We ran HSE06 on In3 Ru1 (space group P4₂/mnm, tetragonal) (-0.8% uniaxial strain along [100]) and found that its unit-cell parameter c is 7.294 angstrom, its density is 8.318 g cm⁻³, its nearest-neighbor distance averaged over all atoms is 2.658 angstrom, its shortest In–neighbor distance in the first coordination shell is 2.635 angstrom, its maximum first-shell bond length around indium is 2.784 angstrom and its average lateral strain is 0.259 %. As measured, unstrained In3 Ru1 (P42/mnm) has a = 6.995, c = 7.236 Å (powder X-ray diffraction). When As2 Ni2 Yb1 (space group I4/mmm, tetragonal) (+1% biaxial strain in the (100) plane) is calculated with r2SCAN (remark: doubtful), the unit-cell parameter c is 10.00 angstrom. When Pb1 Se5 Sn4 (space group I4/m, tetragonal) (+1.2% uniaxial strain along [100]) is calculated with r2SCAN, the unit-cell parameter c is 6.047 angstrom, the density is 6.396 g cm⁻³, the nearest-neighbor distance averaged over all atoms is 2.996 angstrom, the shortest Sn–neighbor distance in the first coordination shell is 2.978 angstrom, the maximum first-shell bond length around tin is 3.068 angstrom and the average lateral strain is -0.238 %. We ran r2SCAN on Cr4Ru (space group I4/m) (-2% biaxial strain in the (100) plane) and found that its unit-cell parameter c is 2.791 angstrom, its density is 8.907 g cm⁻³, its nearest-neighbor distance averaged over all atoms is 2.404 angstrom, its shortest Ru–neighbor distance in the first coordination shell is 2.520 angstrom, its maximum first-shell bond length around ruthenium is 2.813 angstrom and its εzz (z normal to the (100) plane) is 1.988 %. When Co1 Ni3 Si4 (space group R3, rhombohedral) (+3% biaxial strain in the (11-20) plane) is calculated with r2SCAN, the unit-cell parameter c is 7.868 angstrom, the density is 6.403 g cm⁻³, the nearest-neighbor distance averaged over all atoms is 2.339 angstrom, the shortest Co–neighbor distance in the first coordination shell is 2.342 angstrom, the maximum first-shell bond length around cobalt is 2.463 angstrom and the εzz (z normal to the (112̄0) plane) is -2.624 %. When Al5 Cu4 Mn1 (space group P4/mmm, tetragonal) (-1.5% biaxial strain in the (100) plane) is calculated with PBEsol, the unit-cell parameter c is 14.26 angstrom, the density is 5.845 g cm⁻³, the nearest-neighbor distance averaged over all atoms is 2.522 angstrom, the shortest Cu–neighbor distance in the first coordination shell is 2.534 angstrom, the maximum first-shell bond length around copper is 3.027 angstrom and the εzz (z normal to the (100) plane) is 2.051 %. We ran r2SCAN on Ag1 Pd4 (space group R3̄m, rhombohedral) (+2% uniaxial strain along [11-20]) and found that its unit-cell parameter c is 34.27 angstrom, its density is 11.47 g cm⁻³, its nearest-neighbor distance averaged over all atoms is 2.766 angstrom, its shortest Pd–neighbor distance in the first coordination shell is 2.762 angstrom, its maximum first-shell bond length around palladium is 2.842 angstrom and its average lateral strain is -0.744 %. We ran rVV10 on C₄₀H₆₀N₂O₆ (space group P1̄, triclinic) (at 4 GPa) (remark: doubtful) and found that its unit-cell parameter c is 16.12 angstrom. As measured, C40H60N2O6 (P-1) has a = 5.097, b = 10.746, c = 16.604 Å (single crystal, 120 K, single-crystal X-ray diffraction, on the paper's own axes). We ran r2SCAN on NbMo2SiC4 (space group P3m1) (P3m1 order with 10% unlike pairs) (remark: doubtful) and found that its unit-cell parameter c is 22.41 angstrom. When ε-indium monoselenide (+1.2% uniaxial strain along [11-20]) is calculated with HSE06+D3, the unit-cell parameter c is 17.06 angstrom, the density is 5.323 g cm⁻³, the nearest-neighbor distance averaged over all atoms is 2.639 angstrom, the shortest In–neighbor distance in the first coordination shell is 2.639 angstrom, the maximum first-shell bond length around indium is 2.790 angstrom and the average lateral strain is -0.350 %. In the lab, unstrained InSe (P-6m2) shows a = 4.005, c = 16.64 Å (X-ray diffraction). In the lab, unstrained InSe (phase not stated) shows a density of 5.55 g/cm³. We ran r2SCAN on wurtzite cadmium telluride (space group P6₃mc, hexagonal) (-1.6% biaxial strain in the (10-10) plane) and found that its unit-cell parameter c is 7.475 angstrom, its density is 5.737 g cm⁻³, its nearest-neighbor distance averaged over all atoms is 2.824 angstrom, its shortest Cd–neighbor distance in the first coordination shell is 2.824 angstrom, its maximum first-shell bond length around cadmium is 2.835 angstrom and its εzz (z normal to the (101̄0) plane) is 1.650 %. When unstrained CdTe (P63mc) is measured, a = 4.57, c = 7.47 Å. When unstrained CdTe (wurtzite, P63mc) is measured, the density is 5.9 g/cm³ (300 K). When Cl1 O3 Rb1 U1 (space group P2₁/m, monoclinic) (+3% uniaxial strain along [100]) is calculated with r2SCAN (remark: doubtful: two programs disagree under PBEsol), the unit-cell parameter c is 8.551 angstrom. In experiments on Cl1 O3 Rb1 U1 (P21/m), a = 7.36, b = 4.113, c = 8.556 Å (single crystal, 296 K, single-crystal X-ray diffraction, on the paper's own axes). We ran r2SCAN on TaMo8 (space group I4/mmm) (+1.5% biaxial strain in the (100) plane) and found that its unit-cell parameter c is 3.219 angstrom, its density is 10.78 g cm⁻³, its nearest-neighbor distance averaged over all atoms is 2.739 angstrom, its shortest Ta–neighbor distance in the first coordination shell is 2.790 angstrom, its maximum first-shell bond length around tantalum is 2.790 angstrom and its εzz (z normal to the (100) plane) is -0.979 %. We ran r2SCAN+rVV10 on manganese(II) perrhenate (space group P3̄m1, trigonal) (remark: not the ground state; doubtful) and found that its unit-cell parameter c is 5.914 angstrom. Experiment gives it c = 6.075 Å (single crystal, 295 K, single-crystal X-ray diffraction). When Au6 Mg1 Pd1 (space group I4/mmm, tetragonal) is calculated with r2SCAN, the unit-cell parameter c is 16.70 angstrom, the density is 15.97 g cm⁻³, the nearest-neighbor distance averaged over all atoms is 2.850 angstrom, the shortest Pd–neighbor distance in the first coordination shell is 2.846 angstrom and the maximum first-shell bond length around palladium is 2.859 angstrom. When Ag1 Cu7 (space group P6̄m2, hexagonal) (-0.75% biaxial strain in the (10-10) plane) is calculated with r2SCAN, the unit-cell parameter c is 4.173 angstrom, the density is 9.400 g cm⁻³, the nearest-neighbor distance averaged over all atoms is 2.533 angstrom, the shortest Cu–neighbor distance in the first coordination shell is 2.487 angstrom, the maximum first-shell bond length around copper is 2.717 angstrom and the εzz (z normal to the (101̄0) plane) is 0.876 %. We ran r2SCAN on C2 Ta1 V2 (space group R3̄m, rhombohedral) (-0.8% biaxial strain in the (11-20) plane) and found that its unit-cell parameter c is 20.87 angstrom, its density is 9.287 g cm⁻³, its nearest-neighbor distance averaged over all atoms is 2.051 angstrom, its shortest V–neighbor distance in the first coordination shell is 2.013 angstrom, its maximum first-shell bond length around vanadium is 2.024 angstrom and its εzz (z normal to the (112̄0) plane) is 0.443 %. When Nb3 Ta4 W1 (space group P4/mmm, tetragonal) (-1.6% uniaxial strain along [100]) is calculated with r2SCAN, the unit-cell parameter c is 13.27 angstrom, the density is 13.94 g cm⁻³, the nearest-neighbor distance averaged over all atoms is 2.829 angstrom, the shortest W–neighbor distance in the first coordination shell is 2.801 angstrom, the maximum first-shell bond length around tungsten is 2.801 angstrom and the average lateral strain is 0.643 %. When Be1 Li1 P1 (space group P6₃/mmc, hexagonal) is calculated with r2SCAN (remark: doubtful), the unit-cell parameter c is 7.425 angstrom. We ran r2SCAN on theta-Al2Cu (space group I4/mcm) (-2.4% biaxial strain in the (100) plane) and found that its unit-cell parameter c is 4.697 angstrom, its density is 4.654 g cm⁻³, its nearest-neighbor distance averaged over all atoms is 2.471 angstrom, its shortest Cu–neighbor distance in the first coordination shell is 2.349 angstrom, its maximum first-shell bond length around copper is 2.545 angstrom and its εzz (z normal to the (100) plane) is 1.884 %. In experiments on unstrained Al2Cu (θ (tetragonal), I4/mcm), a = 6.066, c = 4.874 Å. In experiments on unstrained Al2Cu (θ, I4/mcm), the density is 4.36 g/cm³. We ran r2SCAN on Cu2 La1 Li1 Ni2 (space group P3̄m1, trigonal) (+2% biaxial strain in the (10-10) plane) and found that its unit-cell parameter c is 6.773 angstrom, its density is 6.750 g cm⁻³, its nearest-neighbor distance averaged over all atoms is 2.495 angstrom, its shortest La–neighbor distance in the first coordination shell is 2.971 angstrom, its maximum first-shell bond length around lanthanum is 3.387 angstrom and its εzz (z normal to the (101̄0) plane) is -1.990 %. We ran r2SCAN on InAlO3 (space group R3c) (-3% biaxial strain in the (10-10) plane) and found that its unit-cell parameter c is 12.93 angstrom, its density is 6.447 g cm⁻³, its nearest-neighbor distance averaged over all atoms is 1.903 angstrom, its shortest In–neighbor distance in the first coordination shell is 2.066 angstrom, its maximum first-shell bond length around indium is 2.331 angstrom and its εzz (z normal to the (101̄0) plane) is 2.139 %. We ran HSE06+D3 on NiAs-type magnesium telluride (remark: doubtful: two programs disagree under rev-vdW-DF2) and found that its unit-cell parameter c is 6.780 angstrom. We ran r2SCAN on dinickel germanide (space group P6₃/mmc, hexagonal) (+1.6% uniaxial strain along [11-20]) and found that its unit-cell parameter c is 5.020 angstrom, its density is 9.099 g cm⁻³, its nearest-neighbor distance averaged over all atoms is 2.365 angstrom, its shortest Ge–neighbor distance in the first coordination shell is 2.292 angstrom, its maximum first-shell bond length around germanium is 2.653 angstrom and its average lateral strain is -0.579 %. In experiments on unstrained Ni2Ge (NiAs type, P63/mmc), a = 3.95, c = 5.04 Å.